Simulation summary

When tellurantimony (diantimony tritelluride) is calculated with r2SCAN0, the V/N is 33.9 Å3/atom. Experimentally, it has a volume of 31.97 Å³/atom (302 K, diffraction). When dipotassium disilicate (K₂Si₂O₅) [No. 9] is calculated with revTPSS, the V/N is 15.8 Å3/atom. Experimentally, K2Si2O5 (Cc) has a volume of 15.15 Å³/atom (150 K, diffraction).